| Formula | Space group | Case | measured | Theory | Remark | Result |
|---|---|---|---|---|---|---|
| Ga₃AsS₃ | Cm | temperature: 300 | - | Boltzmann equation in r2SCAN+rVV10 | - | average lattice thermal conductivity at 300 K (r2SCAN+rVV10) 13.0 W m⁻¹ K⁻¹; lowest principal lattice thermal conductivity at 300 K from the phonon Boltzmann equation with r2SCAN force constants 12.16 W m⁻¹ K⁻¹; κph anisotropy ratio (max/min, 300 K, r2SCAN-BTE) 1.16; mean relative phonon linewidth at 300 K (BTE, r2SCAN) 0.75 %; fraction of the phonon thermal conductivity carried by interband tunneling at 300 K (r2SCAN BTE) 0.55 % |
| Ti₅W₃C₈ | R3̄m | - | - | r²SCAN | - | theoretical density 9.08 g/cm^3; formation energy with respect to competing phases 33 meV/atom; atomisation energy per atom 7.44 eV/atom; N(EF) 0.18 per eV per atom |
| PrAc₂RhO₇ | Cmcm | - | - | r²SCAN | 4f levels left out | computed EP at the smallest direct gap 0.01 eV |
| CdZnSeS | R3m | - | Cd0.5Zn0.5S0.5Se0.5 (wurtzite, P63mc): band gap = 2.43 eV (film, 300 K, optical transmission) | HSE | - | computed lowest direct bandgap 1.63 eV; theoretical density 4.94 g/cm^3; formation energy with respect to competing phases 81 meV/atom |
| MgC | Fm-3m | - | - | r²SCAN | - | max. atomic moment 1.13 Bohr magnetons; μ0M 0.00 T; magnitude of the spin polarisation of the Fermi-level density of states 0.00 %; energetic preference for ferromagnetism over the lowest-lying alternative ordering -21.6 meV per magnetic atom |
| divanadium nitride | P4₂/mnm | - | - | r²SCAN | - | spectral bandwidth of optical hyperbolicity 0.00 eV; C*ab 6; L* 81; a* (CIE 1976 L*a*b*) 1; b* (yellowness/blueness) 6; minimum plasma energy over polarizations 3.62 eV |
| ScAlTeO₆ | P4₂nm | gap: HSE06, wavelength: 589, thickness: 500 | - | r2SCAN with spin-orbit coupling, by independent particles and with the shift to HSE06's gap | - | variation of the optical absorption onset with polarisation (SOC included) 0.35 eV; α_SOC(589 nm) 0 per μm; maximum theoretical photovoltaic efficiency of a 500 nm thick absorber layer including spin-orbit coupling 0.0 %; high-frequency dielectric constant in the independent-particle approximation with spin-orbit coupling 3.66; Abbe number with SOC 43.3 |
| Ca₄Al₂Ge₂O₁₀(O₂) | P1 | - | - | r2SCAN+rVV10 | - | modulus of elasticity in shear 70 GPa; Young's modulus (Y) 179 GPa |
| AgNbO3 | R3c | - | AgNbO3 (phase not stated): band gap = 2.9 eV | HSE | - | computed bandgap energy 3.49 eV |
| NaN3H | P1 | - | - | HSEsol | - | computed lowest direct bandgap 4.52 eV; theoretical density 1.74 g/cm^3; formation energy with respect to competing phases 41 meV/atom |
| FeV₃O₈ | Amm2 | - | - | r2SCAN+U | - | magnetic moment 0.00 Bohr magnetons per atom |
| Y2AlTeSeBr3Cl2 | C2 | - | - | r²SCAN | - | average volume per atom 34.2 A^3/atom |
| Ba₄SrSn₅O₁₅ | P4/mmm | - | - | r2SCAN+rVV10 | - | average volume per atom 13.8 A^3/atom |
| LaCuO3 | C2/c | (201) surface | - | r2SCAN+U | - | E_surf 0.75 J m⁻² |
| K3V5O14 | P-1 | - | - | r2SCAN+rVV10 | - | compression modulus 22 GPa |
| Hf₂TiO₆ | Pbcn | - | - | G0W0@r2SCAN (with r2SCAN's spin-orbit coupling added) | - | computed Eg^dir (G0W0+SOC) 5.43 eV; computed Eg,dir − Eg (G0W0+SOC) 0.00 eV |